{"formula": "In5As4Sb", "sg": "I-4m2", "case": "+1.6% uniaxial strain along [001]", "xc": "SOGGA", "energy relative to the unstrained structure [meV atom⁻¹]": 1.026, "tension-positive uniaxial stress [GPa]": 0.724}
{"formula": "RuGe", "sg": "P6/mmm, #191", "xc": "r2SCAN meta-GGA", "lowest zone-center optical phonon frequency (negative if imaginary) [1/cm]": -177.3}
{"formula": "Mg2Cd4SeS3Te2", "sg": "P1, #1", "xc": "PBE0", "remark": "doubtful: it includes the strain energy of another functional's geometry", "enthalpy of mixing ΔH_mix from the Imm2 end members MgCd2S2Te and MgCd2Se2Te [meV atom⁻¹]": 1.402}
{"formula": "Ti3MoSi2", "sg": "Fmm2, #42", "case": "[010] axis strained uniaxially by +1%", "xc": "HSE06 hybrid DFT", "DOS near EF (about ±0.2 eV) [states/eV per atom]": 0.577, "energy relative to the unstrained structure [meV atom⁻¹]": 1.364, "tension-positive uniaxial stress [GPa]": 2.881}
{"formula": "zirconium monoarsenide", "sg": "P6_3/mmc, #194", "case": "starting prototype: NiAs", "xc": "DFT-LDA", "enthalpy of formation [eV per atom]": -1.18}
{"formula": "Zn2CdHgS3Se", "sg": "Pm, #6", "xc": "DFT (PBEsol)", "remark": "without LO-TO splitting", "ω_max(Γ) [1/cm]": 313}
{"formula": "manganese germanium nitride", "sg": "P6_3/mmc, #194", "xc": "r2SCAN meta-GGA", "bulk modulus B [GPa]": 193}
{"formula": "MgTi2Cr", "sg": "P4/mmm", "xc": "LAK", "DOS near EF (about ±0.2 eV) [states/eV per atom]": 0.909, "mean Fermi speed [10⁵ m/s]": 1.827}
{"formula": "Fe2Si", "sg": "P-3m1", "xc": "HISS", "total magnetic moment per atom [μB/atom]": 1.68}
{"formula": "IrPt7", "sg": "Fm-3m", "xc": "DFT (PBEsol)", "electron-phonon mass enhancement parameter λ": 0.534, "300 K electron mean free path [nm]": 3.914}
{"formula": "RbLi2Bi", "sg": "Pmmn, #59", "case": "at the lattice parameters of CsLi2Bi", "xc": "HSE06 hybrid DFT", "maximum zone-centre vibrational frequency of the computational cell [1/cm]": 363.8}
{"formula": "chalcopyrite CuBS2", "xc": "PET-OMAD-S (machine-learned potential)", "volume per atom [Å³/atom]": 13.7}
{"formula": "CuPt-ordered GaP0.5As0.5", "xc": "PBEsol+D3", "calculated band gap [eV]": 0.99, "measured": "GaP0.5As0.5 (alloy, F-43m): band gap 2.0 eV (300 K)"}
{"formula": "MnHfCl6", "sg": "R-3, #148", "xc": "r2SCAN meta-GGA", "total magnetic moment per atom [μB/atom]": 0.62}
{"formula": "Mn2CoSn", "sg": "F-43m, #216", "case": "[111] axis strained uniaxially by +2.4%", "xc": "r2SCAN meta-GGA", "lowest zone-center optical phonon frequency (negative if imaginary) [1/cm]": 122.3}
{"formula": "Gd2Ir3Ga", "sg": "R-3m, #166", "xc": "HSE06 hybrid DFT", "volume per atom [Å³/atom]": 18.0}
{"formula": "InAl2N3", "sg": "I-4m2", "case": "+3% uniaxial strain along [110]", "xc": "PET-MAD-S 1.6 (machine-learned potential)", "average κL at 300 K [W m⁻¹ K⁻¹]": 89.11, "κL perpendicular to c at 300 K [W m⁻¹ K⁻¹]": 108.1, "directionally averaged lattice thermal conductivity at 300 K without isotope scattering [W m⁻¹ K⁻¹]": 89.67}
{"formula": "Cd2Sn2AsSb3", "sg": "C2, #5", "xc": "SevenNet-l3i5 (machine-learned potential)", "remark": "without LO-TO splitting", "ω_max(Γ) [1/cm]": 185}
{"formula": "CuAlHf2O6", "sg": "R3, #146", "case": "external pressure of 8 GPa", "xc": "HSE06 hybrid DFT", "calculated band gap [eV]": 3.48}
{"formula": "WNi4Al3", "sg": "I4/mmm, #139", "xc": "DFT (PBEsol)", "enthalpy of formation [eV per atom]": -0.41}
{"formula": "Sc6InGa2S3", "sg": "C2/m", "xc": "r2SCAN meta-GGA", "remark": "without LO-TO splitting", "ω_max(Γ) [1/cm]": 358}
{"formula": "RuPd", "sg": "P-3m1, #164", "xc": "PET-OMat-S (machine-learned potential)", "volume per atom [Å³/atom]": 14.5}
{"formula": "CsNaPdH2", "sg": "I4mm, #107", "case": "+1.5% equibiaxial strain in (001)", "xc": "DFT-LDA", "energy relative to the unstrained structure [meV atom⁻¹]": 1.233, "average in-plane normal stress (+ tensile, − compressive) [GPa]": 0.635}
{"formula": "Hg4RhNi", "sg": "I4/mmm", "xc": "r2SCAN meta-GGA", "bulk modulus B [GPa]": 98}
{"formula": "IrRh5Ni3", "sg": "P31m, #157", "case": "at the lattice parameters of Co5IrNi3", "xc": "DFT (PBEsol)", "remark": "without LO-TO splitting", "ω_max(Γ) [1/cm]": 358}
{"formula": "La2PdTe", "sg": "R-3m", "xc": "PET-OMat-S (machine-learned potential)", "lowest zone-center optical phonon frequency (negative if imaginary) [1/cm]": 60.95}
{"formula": "Ag2HgGeS4", "sg": "I-4, #82", "xc": "r2SCAN meta-GGA", "electron band mass [mₑ]": 0.12}
{"formula": "WP4", "sg": "C2/c", "xc": "DFT (PBEsol)", "lowest zone-center optical phonon frequency (negative if imaginary) [1/cm]": 122.4}
{"formula": "HfZr3Nb4N4", "sg": "I4mm, #107", "xc": "MACE-MPA-0 (machine-learned potential)", "remark": "without LO-TO splitting", "ω_max(Γ) [1/cm]": 519}
{"formula": "Ba3CaSbTe2Cl", "sg": "Immm", "xc": "PET-MAD-S 1.6 (machine-learned potential)", "remark": "doubtful: the cell and its end members may not have kept one structure", "enthalpy of mixing ΔH_mix from the I4/mmm end members Ba4SbTe2Cl and Ca4SbTe2Cl [meV atom⁻¹]": 43.67}
{"formula": "Mg3PtCu2", "sg": "P4/mmm, #123", "xc": "MACE-MPA-0 (machine-learned potential)", "remark": "doubtful: the cell is unstable against strain in DFT", "bulk modulus B [GPa]": 78}
{"formula": "HfNbGe2", "sg": "R-3m, #166", "xc": "optB88-vdW", "volume per atom [Å³/atom]": 19.2}